First-principles data

Crystal, Symmetry, System, measured, Functional, Remark, Calculated lowest direct band-gap energy E_dir [eV]
NaLaOSe, R3m, "(11-20) surface, 4.0 Å film", -, r2SCAN, -, 3.198
thortveitite-type indium disilicate (110), -, 15.6 Å thick layer, -, rVV10, -, 2.437
In2AlP3, P3m1, "(11-20) surface, 4.1 Å film", -, PBEsol+D3, -, 2.098
Rb₂O (rubidium oxide), No. 166, -, -, HSE06@PBE, -, 1.853
beta-NaFeO2-type magnesium silicon nitride (100), -, 8.0 Å thick layer, "MgSiN2 (Pna21): smallest direct gap = 6.35 eV (film, optical transmittance)", PBE0@PBE, -, 4.195
MgCd₂SeTe₂ (010), No. 8, 4.5 Å thick layer, -, PBEsol, -, 2.274
ordered GeS₀.₅Se₀.₅, No. 11, -, "GeS0.5Se0.5 (alloy, Pnma): smallest direct gap = 1.38 eV (polarised absorption and photoreflectance)", HSE06@PBE, -, 1.628
SnSi2Ge3, Cm, -, -, HSE06, -, 1.345
beta-silicon nitride, -, -, "Si3N4 (cubic spinel, Fd-3m): band gap = 4.8 eV (powder, soft X-ray absorption and emission spectroscopy)", PBE0@PBE, -, 6.750
MgTe (magnesium telluride), -, "(101̄0)-cut slab, roughly 7 angstroms thick", -, HSE06, -, 2.595
AlIn5As6, Cm, "(010) surface, 12.8 Å film", -, PBE, -, 0.843
TlBiTe₂ (thallium bismuth telluride), No. 166, -, -, HSE03, -, 0.694
K₃AuGe₄, No. 59, -, -, r2SCAN, -, 1.023
rutile-type silica (110), -, 12.0 Å thick layer, "bulk SiO2 (P42/mnm): optical gap = 8.75 eV (single crystal, 290 K, optical absorption threshold)", HSE06@PBE, -, 5.886
BiSbSTe₂ (010), No. 6, 14.7 Å thick layer, -, PBE0@PBE, -, 1.584
NaAgCl₂ (110), No. 123, 8.3 Å thick layer, -, HSE06@PBE, -, 4.550
Pb4S3Se, R-3m, -, -, HSE06, -, 0.958
zinc-blende gallium arsenide (110), No. 216, 16.3 Å thick layer, "bulk GaAs (sphalerite, F-43m): band gap = 1.43 eV (at Γ)", PBE, -, 0.713
PbCdSeTe (112̄0), No. 160, 4.4 Å thick layer, -, HSE06@PBE, -, 2.831
Li₂CaSiO₄ (lithium calcium silicate), No. 121, "(100) face, 10.1 Å thick layer", -, HSE06@PBE, doubtful: the cell may not be fully relaxed, 5.585
InGa₂P₃ (010), No. 44, 11.8 Å thick layer, -, optB88-vdW, -, 1.581
ordered AlSe₀.₅S₀.₅, No. 160, "atomically thin sheet, 1-layer slab", -, HSE06@PBE, -, 3.476
GeSi₂C₂Sn (112̄0), No. 156, 3.5 Å thick layer, -, PBEsol, -, 0.942
Hg₄ZnSeTe₄ (112̄0), No. 160, 9.0 Å thick layer, -, r2SCAN, -, 1.029